Calculated properties

## tetragonal HfPd<sub>6</sub>Zn in P4/mmm, biaxially strained by -0.75% in the (001) plane
DFT-r2SCAN results
lattice parameter along the a axis: 3.915 Å
c lattice constant: 7.899 Å
ρ: 12.10 g/cm3
mean NN distance: 2.763 Å
minimum distance from Hf to its nearest neighbors: 2.768 Å
largest Hf–ligand distance in the first coordination shell: 2.800 Å

## orthorhombic Al<sub>3</sub>Ga<sub>2</sub>As<sub>5</sub> in Imm2
DFT-HSE06 results
ρ: 4.306 g/cm3
mean NN distance: 2.460 Å
lattice parameter along the a axis: 4.020 Å
unit cell dimension b: 20.10 Å
c lattice constant: 5.681 Å
mean distance d<sub>avg</sub> of the 4 nearest atoms from the Ga site: 2.464 Å

## triclinic HgHI in P1
optB88-vdW results
lowest ω<sub>opt</sub>(Γ) (< 0 if imaginary): -49.40 cm⁻¹

## orthorhombic RhPtZnIn in Pmmm
DFT-r2SCAN results
bulk resistivity at room temperature: 7.3 micro-ohm cm

## orthorhombic Hg<sub>2</sub>ZnSeTe<sub>2</sub> in Imm2
DFT-r2SCAN results
lowest ω<sub>opt</sub>(Γ) (< 0 if imaginary): 14.62 cm⁻¹

## C40 NbSi<sub>2</sub> in P6<sub>4</sub>22
rSCAN results
average volume per atom: 14.6 Å³ per atom
experiment: volume 14.60 Å³/atom (diffraction)

## monoclinic BaNi<sub>2</sub>Si<sub>2</sub> in C2/m
rSCAN results
electronic density of states near the Fermi level (within about 0.2 eV): 0.366 states/eV per atom

## monoclinic CdMg<sub>3</sub>ZnS<sub>2</sub>Te<sub>3</sub> in Cm, biaxially strained by -0.8% in the (001) plane
MACE-MPA-0 (machine-learned potential) results
average volume per atom: 29.1 Å³ per atom

## wurtzite BeS in P63mc, +1% biaxial strain in the (0001) plane
DFT-r2SCAN results
lowest ω<sub>opt</sub>(Γ) (< 0 if imaginary): 166.0 cm⁻¹
orientation-averaged phonon thermal conductivity at 300 K: 104.6 W/(m·K)
in-plane (⊥ c) lattice thermal conductivity at 300 K: 105.3 W/(m·K)
lattice thermal conductivity κ<sub>L</sub> along c at 300 K: 103.1 W/(m·K)
lattice thermal conductivity (κ<sub>xx</sub> + κ<sub>yy</sub> + κ<sub>zz</sub>)/3 at 300 K with one isotope per element: 111.9 W/(m·K)

## Sb2SO6 in C2/c
DFT (LDA) results
remark: doubtful: it relaxed to a cell whose proportions differ from the given one's by over 8%
average volume per atom: 12.7 Å³ per atom

## antiperovskite Lu<sub>3</sub>InN
DFT-HSE06 results
average volume per atom: 20.5 Å³ per atom
experiment: volume 20.39 Å³/atom (diffraction)

## tetragonal In<sub>5</sub>GaS<sub>8</sub> in I-4, under uniaxial strain of -2% in the [110] direction
DFT-r2SCAN results
remark: doubtful: the cell's symmetry or starting geometry may have kept it from a lower structure
c lattice constant: 7.877 Å
ρ: 4.690 g/cm3
mean NN distance: 2.490 Å
minimum distance from Ga to its nearest neighbors: 2.310 Å
largest Ga–ligand distance in the first coordination shell: 2.380 Å
average transverse strain: -0.319 %

## orthorhombic Mg<sub>2</sub>Cd<sub>3</sub>S<sub>2</sub>Te<sub>3</sub> in Imm2
DFT-r2SCAN results
electron band mass: 0.17 m_e

## tetragonal GeSi<sub>7</sub> in P-4m2
DFT-r2SCAN results
average volume per atom: 20.4 Å³ per atom

## triclinic BaAlGaO<sub>4</sub> in P1
DFT (LDA) results
enthalpy of formation: -2.96 eV atom⁻¹

## orthorhombic ScGaTe<sub>3</sub> in Cmc2<sub>1</sub>
HSE06+D3(BJ) results
average volume per atom: 29.2 Å³ per atom